PBEsol predicts that orthorhombic Ag₂GeSbS₄ (Pmn2₁) has a ΔHf of -0.16 eV/atom.

As measured, SrGa4O7 (C2/c) has a = 13.462, b = 9.22, c = 5.708 Å (powder XRD, on the paper's own axes). r2SCAN predicts that SrGa4O7 (C2/c) has a lattice parameter a of 13.53 Å, a lattice parameter b of 9.242 Å, a unit-cell edge length c of 5.727 Å and a conventional-cell β of 105.9 deg.

HSE06 predicts that a neutral vacancy on the N sublattice (site 1 of 2) in rhombohedral Ti₈CN₄ (R3̄m) (supercell of 26 atoms) has a DOS near EF (about ±0.4 eV) of 0.454 states/eV per atom.

HSE06 predicts that the (010) surface plane of monoclinic PbCdOCl₂ (P2₁/c) (film thickness 6.0 Å) has a theoretical lowest direct band-gap energy E_dir of 4.728 eV.

HSE06 predicts that the (11-20) surface of In2Ga2STe3 (R3m) (6.2 Å film) has a theoretical lowest direct band-gap energy E_dir of 0.906 eV.

PBEsol gives tetragonal MoCuAl₄ (P4/mmm) a DOS near EF (about ±0.4 eV) of 0.502 states/eV per atom.

MS1 gives a slab cut parallel to the (001) plane of IrNiO₄ (~10 Å thick, indexed on the ordered crystal's axes, outermost O replaced by S) (remark: doubtful: the cells may be in different spin or electronic states, so their differences needn't come from the stated change) an E_vac − EF of 5.51 eV.

SG4 gives Rb2K2CdP2 (R-3m) a CBM effective mass of 0.26 m₀.

r2SCAN+rVV10 predicts that a free-standing 2D crystal of hexagonal tungsten(IV) telluride (WTe₂) (P6̄m2) (1L nanosheet) has a VBM depth below vacuum of 4.88 eV.

PBEsol predicts that Mg-site Mn (7-fold site) in trigonal Ba₂Mg₆Sn₃ (P31m) (1 out of 18) has a DOS near EF (about ±0.4 eV) of 0.393 states/eV per atom, a spin polarization near the Fermi level of -2.06 %, a M_tot per cell of 3.822 μ_B and a maximum local spin moment of 4.045 μ_B.

PBEsol gives tetragonal Sc₅Sb₄Te (I4/m) a V/N of 24.4 A^3/atom.

PBEsol predicts that a neutral Ga-on-Al antisite in InGa2Al2N5 (Imm2) (30-atom cell, from the pure elements) has a formation energy E_f of 1.77 eV.

r2SCAN predicts that the (100) surface plane of tetragonal BaSrBiF₂ (I4mm) (film thickness 6.2 Å) (remark: doubtful: it includes the strain energy of another functional's geometry) has a specific surface energy of 0.60 J/m².

r2SCAN gives a neutral vacancy on the Ga sublattice in tetragonal In₂GaTe₂Se (I4mm) (supercell of 30 atoms) a DOS near EF (about ±0.4 eV) of 0.377 states/eV per atom.

BEEF-vdW gives In substituting for Sn (4-fold site) in LaAg2Sn2 (P4/nmm) (12.5% In) a DOS near EF (about ±0.4 eV) of 0.454 states/eV per atom.

r2SCAN gives orthorhombic Cs₄BaCaCl₄IBr₃ (Amm2) (remark: doubtful) a harmonic average of the effective mass of holes over crystal directions of 2.468 m₀.